compound & space group & system & measured & functional & remark & result \\
\hline
ZrP12 & Fm-3m & - & - & SevenNet-0 (machine-learned potential) & - & volume 20.6 Å3/atom \\
BaSrTi2O6 & P4mm & +1.6% biaxial strain in the (001) plane & - & rigid-ion Morse (force field) & doubtful & strain energy per atom 4.405 meV atom⁻¹; half-trace of the in-plane stress tensor (compression negative) 3.446 GPa \\
wurtzite SiC & - & started as wurtzite & - & HSE06 & doubtful: it includes the strain energy of another functional's geometry & relative energy E_rel (reference: P3m1 structure) 2.55 meV atom⁻¹ \\
C4H5BrN2O & P-1 & -2% biaxial strain in the (001) plane & unstrained C4H5BrN2O (P-1): volume = 11.53 Å³/atom (293 K, diffraction) & r2SCAN+D3(BJ) & - & volume 10.7 Å3/atom \\
ZnSiBiSb & I212121 & - & - & HSE06 & - & calculated energy gap 0.41 eV \\
CHN5O3 & Cc & -0.8% uniaxial strain along [001] & - & r2SCAN+D3(BJ) & doubtful & harmonic average of the effective mass of holes over crystal directions 4.040 mₑ \\
CrAl2 & Pnma & spins ferromagnetic & - & LAK & - & DOS within ~0.4 eV of E_F 0.483 states/eV per atom; spin polarization near the Fermi level -6.09 %; largest atomic spin magnetic moment 2.288 μ_B \\
monoclinic As2Te3 & - & - & - & r2SCAN+D3(BJ) & - & distance from tellurium to the closest atom in its first coordination shell 2.642 Å; largest Te–ligand distance in the first coordination shell 3.267 Å \\
Ni4Au2CuAgPb8 & C2/m & at 2 GPa & - & PBEsol & - & DOS within ~0.4 eV of E_F 0.532 states/eV per atom \\
Pb2Nd2ZnW2O12 & R-3 & - & - & PBEsol & - & E_form -2.31 eV atom⁻¹ \\
C34H20F4O2 & P-1 & at 6 GPa & - & HSE06+D3(BJ) & doubtful & harmonic average of the effective mass of holes over crystal directions 1.266 mₑ \\
TiNb5Ga2C2 & Amm2 & - & - & PBEsol & - & bulk modulus 201 GPa \\